| Crystal | Space group | Case | Theory | Result | expt. |
|---|---|---|---|---|---|
| Tl2ZrBr6 | Fm-3m | - | HSEsol | theoretical min. direct gap 3.57 eV; theoretical band gap with SOC 3.43 eV; theoretical density 5.73 g/cc; energy above the convex hull of competing phases 21 meV/atom | - |
| VCl2·H2O | Cmcm | - | r2SCAN+rVV10 | largest atom-resolved magnetic moment 2.22 Bohr magnetons; magnetic polarization J 0.00 T; magnetic energy difference ΔE = E_other − E_FM (lowest-energy other order) -122 meV per magnetic atom | - |
| Mg2CoO3 | Immm | - | DFT-HSE06 | theoretical energy gap 4.5 eV | - |
| CsCrCl3 | Cc | - | a study of an altermagnet's splitting in HSE06 (with r2SCAN+U+rVV10's k-mesh correction) | HSE06 mean altermagnetic band splitting 0.046 eV | - |
| NaBaVS4 | Ama2 | - | DFT-PBE | net magnetization 0.0 μB/atom | - |
| Ba2GdCu3O6 | P4/mmm | - | DFT-r2SCAN | E_form -2.1 eV per atom | - |
| Tc3S2Br5 | R3 | - | DFT-HSE06 | theoretical min. direct gap 1.95 eV | - |
| TlP6Cl | P1 | - | DFT-r2SCAN | theoretical density 3.58 g/cc; energy above the convex hull of competing phases 41 meV/atom; atomization energy per atom 3.21 eV per atom | - |
| B2SeS | R3m | - | diffusion Monte Carlo on cohesion (with LDA's fixed nodes, against r2SCAN) | DMC correction to the cohesive energy -0.07 eV per atom | - |
| Al2SiCN2 | R3m | - | DFT-HSE06 | theoretical energy gap 3.1 eV | - |
| Li2ZnTiO4 | P4/nmm | - | DFT-r2SCAN | net magnetization 0.0 μB/atom | - |
| Fe9Ge3O16 | Pm | - | r2SCAN+U | theoretical energy gap 0.8 eV | - |
| MnSiN2 | P41212 | - | DFT-r2SCAN | E_form -1.0 eV per atom | - |
| CsTaVO5 | C2/m | - | DFT-r2SCAN | theoretical density 5.97 g/cc; atomization energy per atom 6.22 eV per atom | - |
| Li2NiGa4 | P4/mmm | - | DFT-r2SCAN | volume per atom 15 A^3/atom | - |
| Fe3RuRh2 | P-3m1 | - | DFT-r2SCAN | theoretical energy gap 0.0 eV | - |
| Re2Se3S | P-1 | - | an optimally tuned hybrid (PBE-based) | short-range HFX fraction α_SR (tuned) 4.8 %; quadratic spread of the Wannier function used to tune the functional 3.50 Å² | - |
| CaRh2SiB | Cmcm | - | DFT-r2SCAN | net magnetization 0.0 μB/atom | - |
| Rb3VO4 | Pmn21 | - | DFT-r2SCAN | net magnetization 0.0 μB/atom | - |
| Cs2Pb2S3 | R-3m | - | DFT-r2SCAN | theoretical density 4.36 g/cc; atomization energy per atom 3.15 eV per atom | - |
| Fe10B3 | C2/c | j: 0.77, double counting: fixed, kelvin: 600 | PBEsol+DMFT at 600 K with J = 0.77 eV and a fixed double counting, paramagnetic | theoretical paramagnetic-phase band gap from dynamical mean-field theory 0.0 eV; mass enhancement m*/m from DFT+DMFT 2.7; DMFT-calculated electronic heat capacity coefficient per f.u. 174.7 mJ/(mol K²); largest long-lived local moment along one axis in paramagnetic DMFT 1.8 Bohr magnetons; max. local √⟨m_z²⟩ (DMFT) 2.40 Bohr magnetons | - |
| Tl2SCl6 | Fm-3m | - | r2SCAN+rVV10 | volume per atom 25 A^3/atom | - |
| LiBe5H11 | P21/c | - | DFT-r2SCAN | E_form -0.1 eV per atom | - |
| NaInTe2 | I4/mcm | - | r2SCAN+rVV10 | E_form -0.7 eV per atom | - |
| NpMn2Ge2 | I4/mmm | - | DFT-r2SCAN | E_form -0.5 eV per atom | - |
| Ba2ZrP2Cl2 | R-3m | no spin | DFT-PBE | volume per atom 31 A^3/atom | - |
| NaBaP | P-62m | - | DFT-HSE06 | theoretical min. direct gap 1.55 eV | - |
| rorisite (CaClF) | - | - | DFT-r2SCAN | volume per atom 17 A^3/atom | volume = 17.23 Å³/atom (diffraction) |
| LiIrNbO6 | P42nm | - | DFT-r2SCAN | net magnetization 0.0 μB/atom | - |
| Mn2(SO4)3 | P1 | - | r2SCAN+U | theoretical min. direct gap 1.07 eV | - |
| Ba2TeBrCl2 | I4/mmm | - | DFT-r2SCAN | volume per atom 37 A^3/atom | - |
| CuTe2Cl | P21/c | - | DFT-PBE | net magnetization 0.0 μB/atom | - |